Simulation summary

[rSCAN] TiGeSi2O8 in Immm, +2% biaxial strain in the (100) plane, other dimensions held: hole effective mass (harmonic mean over directions) = 1.606 m_0, strain energy = 11.67 meV per atom, average of the two in-plane principal stresses (tension taken as positive) = 10.54 GPa
[optB88-vdW] Sn6C5Ge in P3m1, No. 156: cell volume per atom = 19 Å³/atom
[LDA] Ba2TiO4 in I4/mmm, No. 139, at the lattice parameters of Eu2TiO4: mean nearest-neighbour (NN) spacing = 2.030 Å, average of the 9 shortest interatomic distances from the Ba site = 2.624 Å
[PBEsol+D3] Zn2SeTe in Pmn21, No. 31: incompressibility = 58 GPa
[HSE06] AlGa2SbAs2 in P3m1, No. 156, (10-10)-plane biaxial strain: +3% (remark: doubtful: it includes the strain energy of another functional's geometry): strain energy = 22.17 meV per atom
[rev-vdW-DF2] CaHfAs2 in R-3m, No. 166, (0001)-plane biaxial strain: -0.5%: computed band gap = 0.0 eV
[PBEsol] Sr2ZrRuO6 in I4/m, No. 87: cell volume per atom = 13 Å³/atom
[CHGNet 0.3.0+D3(BJ) (machine-learned potential)] In3NAs2 in I-4m2 (remark: doubtful: it relaxed to a cell whose proportions differ from the given one's by over 8%): cell volume per atom = 23 Å³/atom
[PBE] Ba2NiVO6 in P4/mmm, No. 123: magnetic moment = 0.2 μB/atom
[MACE-MPA-0 (machine-learned potential)] Ta3Ir3Ge2Si in P-6, No. 174: elastic constant C44 = 102.2 GPa
[PBEsol] Pb2ZrTiO6 in P4mm, No. 99: Voigt–Reuss–Hill shear modulus = 45.49 GPa, E_VRH = 120.4 GPa, relative energy vs. the Cm polymorph = -7.79 meV per atom, Poisson's ratio from the Hill-averaged bulk and shear moduli = 0.323, aggregate compressional wave velocity V_P = 4.674 km s⁻¹; vs experiment: PbZr0.5Ti0.5O3 (alloy): shear modulus 30 GPa (ceramic, sample possibly porous)
[PBE] In2GaAs3 in Imm2, on the lattice of In2GaP3 (remark: without LO-TO splitting): highest-frequency Γ mode without LO–TO splitting = 281 cm^-1
[HSE06@PBE] Ge2SSe3 in C2, +2% biaxial strain in the (100) plane: computed band gap = 2.7 eV
[PBEsol] Ni3Fe2S2 in R-3m, No. 166: electronic DOS in a window of about ±0.2 eV centered on the Fermi energy = 1.084 states/eV per atom, electron spin polarization in an energy window around E_F = -66.88 %, maximum local spin moment = 3.174 Bohr magnetons
[PBEsol] CaC2-type BaC2: mass density = 4.016 g/cm^3, mean nearest-neighbour (NN) spacing = 1.827 Å, a-axis lattice constant = 4.314 Å, c-axis length = 7.170 Å, average of the 10 shortest interatomic distances from the Ba site = 3.083 Å; vs experiment: density 3.9 g/cm³ (X-ray density), a = 4.4, c = 7.04 Å (CaC2 type)
[PET-OMat-S (machine-learned potential)] CoNiPAs in Pmm2, No. 25: frequency of the lowest Γ-point optical mode (negative values denote imaginary frequencies) = -49.13 cm^-1
[PBE] trigonal Cs3Sb2Cl9 in P-3m1, No. 164: mass density = 3.183 g/cm^3, mean nearest-neighbour (NN) spacing = 2.877 Å, a-axis lattice constant = 7.810 Å, c-axis length = 9.494 Å, mean radius of the first coordination shell around the chlorine site = 2.681 Å; vs experiment: a = 7.633, c = 9.345 Å
[r2SCAN] In2BSb3 in Imm2, -2.4% uniaxial strain along [001]: largest B–ligand distance in the first coordination shell = 2.462 Å, average Poisson strain = 0.820 %
[WC] TaVSe5 in I4mm, No. 107: magnetic moment = 0.0 μB/atom
[PBEsol] α-quartz-type FePO4, (11-20)-plane biaxial strain: -1.5% (remark: not the ground state): magnetic moment = 0.8 μB/atom
[PBEsol] Ga2CuIn in P4/mmm, No. 123: frequency of the lowest Γ-point optical mode (negative values denote imaginary frequencies) = -64.92 cm^-1
[PBE] Pb2GeSiO8 in C2/m, No. 12: average of the 6 shortest interatomic distances from the Pb site = 2.175 Å
[PBEsol] InSb in P4/mmm, No. 123: cell volume per atom = 28 Å³/atom; vs experiment: InSb (F-43m): volume 33.98 Å³/atom (diffraction)
[PW91] Na2HgO2 in I4/mmm, No. 139, (001)-plane biaxial strain: +1.6% (remark: doubtful): hole effective mass (harmonic mean over directions) = 1.962 m_0